First-principles data

Crystal	Space group	Method	Result	lab value
ScHfS	P4/nmm, tetragonal	SevenNet-0 (machine-learned potential)	C44 23.23 GPa; Poisson's ratio (Voigt–Reuss–Hill average) 0.361; vL (polycrystal) 4.293 km s⁻¹; transverse acoustic velocity vT in polycrystalline form 2.004 km s⁻¹; Debye temperature from elastic constants 250.5 K	-
TaSi3C4	P3m1, trigonal	MACE-MPA-0 (machine-learned potential)	C44 78.17 GPa; Poisson's ratio (Voigt–Reuss–Hill average) 0.276; vL (polycrystal) 7.753 km s⁻¹; transverse acoustic velocity vT in polycrystalline form 4.314 km s⁻¹; Debye temperature from elastic constants 633.3 K	-
Mo4RuAlN2	P-6m2	PET-MAD-S 1.6 (machine-learned potential)	C44 68.26 GPa; Poisson's ratio (Voigt–Reuss–Hill average) 0.316; vL (polycrystal) 6.367 km s⁻¹; transverse acoustic velocity vT in polycrystalline form 3.300 km s⁻¹; Debye temperature from elastic constants 474.1 K	-
Hg2Zn2S3Se	R3m, rhombohedral	Stillinger-Weber (force field)	C44 27.07 GPa; Poisson's ratio (Voigt–Reuss–Hill average) 0.329; vL (polycrystal) 4.258 km s⁻¹; transverse acoustic velocity vT in polycrystalline form 2.150 km s⁻¹; Debye temperature from elastic constants 251.4 K	-
Y3GaAlN5	R3m, rhombohedral	PET-OMat-S (machine-learned potential)	C44 17.14 GPa; Poisson's ratio (Voigt–Reuss–Hill average) 0.368; vL (polycrystal) 5.962 km s⁻¹; transverse acoustic velocity vT in polycrystalline form 2.728 km s⁻¹; Debye temperature from elastic constants 367.3 K	-
TaZnGaSi	I-4m2, tetragonal	MACE-MPA-0 (machine-learned potential)	C44 65.28 GPa; Poisson's ratio (Voigt–Reuss–Hill average) 0.274; vL (polycrystal) 4.958 km s⁻¹; transverse acoustic velocity vT in polycrystalline form 2.765 km s⁻¹; Debye temperature from elastic constants 372.4 K	-
In6N5As	P31m, trigonal	PBEsol	C44 38.97 GPa; Poisson's ratio (Voigt–Reuss–Hill average) 0.327; hardness (Vickers, empirical estimate) 6.814 GPa; vL (polycrystal) 5.095 km s⁻¹; transverse acoustic velocity vT in polycrystalline form 2.586 km s⁻¹; Debye temperature from elastic constants 334.9 K	-
Ta3MoAl2C2	P3m1, trigonal	PET-OMAD-S (machine-learned potential)	C44 140.9 GPa; Poisson's ratio (Voigt–Reuss–Hill average) 0.237; vL (polycrystal) 5.663 km s⁻¹; transverse acoustic velocity vT in polycrystalline form 3.323 km s⁻¹; Debye temperature from elastic constants 456.4 K	-
Li6S2Se	I4/mmm, tetragonal	PET-OMat-S (machine-learned potential)	C44 29.43 GPa; Poisson's ratio (Voigt–Reuss–Hill average) 0.192; vL (polycrystal) 6.062 km s⁻¹; transverse acoustic velocity vT in polycrystalline form 3.742 km s⁻¹; Debye temperature from elastic constants 485.1 K	-
TiAuZn2	P4/mmm, tetragonal	MACE-MPA-0 (machine-learned potential)	C44 73.96 GPa; Poisson's ratio (Voigt–Reuss–Hill average) 0.328	-
LaTiBiO6	P312	MACE-MPA-0 (machine-learned potential)	C44 45.24 GPa; Poisson's ratio (Voigt–Reuss–Hill average) 0.344; vL (polycrystal) 5.390 km s⁻¹; transverse acoustic velocity vT in polycrystalline form 2.630 km s⁻¹; Debye temperature from elastic constants 359.9 K	-
MgScGa2	P4/mmm, tetragonal	MACE-MPA-0 (machine-learned potential)	C44 55.24 GPa; Poisson's ratio (Voigt–Reuss–Hill average) 0.234; vL (polycrystal) 5.231 km s⁻¹; transverse acoustic velocity vT in polycrystalline form 3.083 km s⁻¹; Debye temperature from elastic constants 384.5 K	-
CuHg2InTe4	I-42m, tetragonal	r2SCAN	C44 24.08 GPa; Poisson's ratio (Voigt–Reuss–Hill average) 0.328; vL (polycrystal) 3.121 km s⁻¹; transverse acoustic velocity vT in polycrystalline form 1.579 km s⁻¹; Debye temperature from elastic constants 164.6 K	-
Na2TlPO4	I-42m, tetragonal	SevenNet-l3i5+D3(BJ) (machine-learned potential)	C44 14.03 GPa; Poisson's ratio (Voigt–Reuss–Hill average) 0.352; vL (polycrystal) 3.967 km s⁻¹; transverse acoustic velocity vT in polycrystalline form 1.894 km s⁻¹; Debye temperature from elastic constants 259.0 K	-
Hf2NbCN	R3m	PET-MAD-S 1.6 (machine-learned potential)	C44 79.77 GPa; Poisson's ratio (Voigt–Reuss–Hill average) 0.287; vL (polycrystal) 5.282 km s⁻¹; transverse acoustic velocity vT in polycrystalline form 2.889 km s⁻¹; Debye temperature from elastic constants 401.1 K	-
chalcopyrite CuInTe2	-	PET-OMAD-S (machine-learned potential)	C44 25.79 GPa; highest Γ-point phonon frequency of the simulation cell 181.5 1/cm; Poisson's ratio (Voigt–Reuss–Hill average) 0.333; vL (polycrystal) 3.467 km s⁻¹; transverse acoustic velocity vT in polycrystalline form 1.735 km s⁻¹; Debye temperature from elastic constants 187.0 K	Poisson's ratio = 0.313, longitudinal speed of sound = 3.516 km/s (polycrystal, 295 K, ultrasonic pulse-echo), transverse speed of sound = 1.85 km/s (at room temperature, by ultrasonic pulse-echo, on a polycrystal), Debye temperature = 195 K (chalcopyrite)